monoclinic Cd2Si2SbAs3 (C2)
functional: hybrid DFT (HSE06)
theoretical energy band gap: 1.09 eV

CsLiZnS2 (I-4m2)
functional: hybrid DFT (HSE06)
theoretical energy band gap: 3.85 eV

monoclinic Lu3GaZr2F20 (C2/c)
functional: hybrid DFT (HSE06)
theoretical energy band gap: 8.42 eV

orthorhombic RaSn2P2 (Pnma)
functional: hybrid DFT (HSE06)
theoretical energy band gap: 0.00 eV

rhombohedral Mg2Pd5HgTl2 (R-3m)
functional: DFT (r2SCAN)
theoretical energy band gap: 0.00 eV

CdCrSe2 (I212121)
functional: hybrid DFT (HSE06)
theoretical energy band gap: 1.12 eV

chalcopyrite ZnGeAs2 (I-42d)
functional: DFT (r2SCAN)
theoretical energy band gap: 0.60 eV
lab value: band gap = 1.15 eV

BaAlPbH (P3m1)
functional: hybrid DFT (HSE06)
theoretical energy band gap: 0.82 eV

brannerite-type ZnV2O6
functional: hybrid DFT (HSE06)
theoretical energy band gap: 3.67 eV
lab value: band gap = 2.09 eV (powder, diffuse reflectance)

CeOs2 (Fd-3m)
functional: DFT (r2SCAN)
theoretical energy band gap: 0.00 eV
lab value: band gap = 0 eV (C15 (MgCu2 type), a metal, no gap)

chalcopyrite CuInS2
functional: hybrid DFT (HSE06)
theoretical energy band gap: 1.29 eV
lab value: band gap = 1.5 eV (tetragonal, direct)

tetragonal SrCoO3 (I4/mmm)
functional: hybrid DFT (HSE06)
theoretical energy band gap: 0.00 eV

tetragonal CsHgO (I4/mmm)
functional: r2SCAN+rVV10
theoretical energy band gap: 1.70 eV

ZnAsP (Pna21)
functional: r2SCANh
theoretical energy band gap: 2.06 eV

RbFeSe2 (C2/c)
functional: hybrid DFT (HSE06)
theoretical energy band gap: 2.09 eV

monoclinic GeClF (P21/c)
functional: hybrid DFT (HSE06)
theoretical energy band gap: 4.66 eV

rhombohedral Bi2TeSe2 (R3m)
functional: HSE06+D3
theoretical energy band gap: 0.51 eV
lab value: Bi2TeSe2 (alloy, R-3m): band gap = 0.25 eV (ARPES at 10-80 K)

cubic Cs2BiAuBr6 (Fm-3m)
functional: hybrid DFT (HSE06)
theoretical energy band gap: 0.85 eV

rhombohedral Cd2P2Se6 (R-3)
functional: hybrid DFT (HSE06)
theoretical energy band gap: 2.15 eV
lab value: band gap = 2.28 eV (rhombohedral)

tetragonal ScZrHg (I4mm)
functional: DFT (PBE)
theoretical energy band gap: 0.00 eV

rhombohedral SrSnO3 (R-3)
functional: hybrid DFT (HSE06)
theoretical energy band gap: 4.57 eV
lab value: SrSnO3 (orthorhombic, Pnma): optical gap = 3.88 eV (powder, UV-Vis reflectance)

monoclinic Cs4PbO3 (P21)
functional: DD-r2SCANH with spin-orbit coupling
theoretical energy band gap: 3.85 eV

trigonal RbLiMg2Te3 (P3m1)
functional: hybrid DFT (HSE06)
theoretical energy band gap: 2.51 eV

tetragonal Ag2BrCl (P4mm)
functional: HSE06 with spin-orbit coupling
theoretical energy band gap: 2.35 eV